First-principles data

compound	symmetry	theory	shear modulus G [GPa]	elastic modulus (E) [GPa]	measured
GaHfScGe<sub>3</sub>	Amm2	r²SCAN	71	173	-
SmNiGa₄	Cmcm	r²SCAN	53	134	-
Mg<sub>2</sub>Ba	P6<sub>3</sub>/mmc	r²SCAN	14	36	-
Ni(ClO<sub>4</sub>)<sub>2</sub> (nickel(II) perchlorate)	R-3	r2SCAN+U+rVV10	24	55	-
Cr8WMo7F48	R-3	r2SCAN+U	30	69	-
Sn<sub>2</sub>CdMgAs<sub>4</sub>	I-4	r2SCAN+rVV10	25	65	-
Zn<sub>2</sub>MgTe<sub>3</sub>	Imm2	r²SCAN	20	52	-
VNdGe<sub>3</sub>	P6<sub>3</sub>/mmc	GGA-PBEsol	74	181	-
Fe<sub>4</sub>Nb<sub>4</sub>Si<sub>7</sub>	I4/mmm	r²SCAN	128	315	-
Cd<sub>2</sub>GeSiP<sub>4</sub>	I-4	r2SCAN+rVV10	40	103	-
Y2Si	Cmcm	GGA-PBEsol	35	89	-
CsScS2	R-3m	r2SCAN+rVV10	33	82	-
PbTe<sub>2</sub>	I4/mcm	r2SCAN+rVV10	18	46	-
HfZr3O8	I-42m	r²SCAN	67	180	-
alpha-ThSi2-type lanthanum disilicide	-	GGA-PBEsol	38	100	-
CoNbAs	Pnma	GGA-PBEsol	91	241	-
ζ′-SnAu<sub>5</sub>	-	GGA-PBEsol	23	66	Young's modulus = 76 GPa (nanoindentation)
Sr2PdZn	R3m	r²SCAN	10	26	-
Ca2YSe3	P-3m1	r2SCAN+rVV10	42	103	-
CuBa<sub>2</sub>O<sub>2</sub>I	P2<sub>1</sub>/m	r²SCAN	12	32	-
Nb<sub>2</sub>HfC<sub>2</sub>	R-3m	r²SCAN	141	353	-
Be<sub>7</sub>AgMg<sub>8</sub>Si<sub>16</sub>P<sub>32</sub>	I-4	r²SCAN	47	120	-
Ta<sub>3</sub>SiTe<sub>6</sub>	Pnma	r2SCAN+D4	25	61	-
Zr<sub>2</sub>Y<sub>3</sub>Sb<sub>3</sub>	P6<sub>3</sub>/mcm	r2SCAN+rVV10	52	131	-
BaNa<sub>5</sub>I<sub>7</sub>	Cmcm	r2SCAN+rVV10	10	25	-
Lu<sub>2</sub>Ba<sub>2</sub>O<sub>5</sub>	Ima2	r²SCAN	47	122	-
MnZnAs	P21/m	r²SCAN	39	99	-
Mg<sub>2</sub>SiSe<sub>4</sub>	Pnma	r²SCAN	27	68	-
PbHf<sub>2</sub>B	P6<sub>3</sub>/mmc	r²SCAN	78	191	-
HfMoGe	Pnma	r²SCAN	102	259	-
MgGa<sub>2</sub>O<sub>4</sub> (magnesium gallium oxide)	P4<sub>1</sub>22	r²SCAN	101	259	-
B1 indium mononitride	-	r2SCAN+rVV10	113	283	-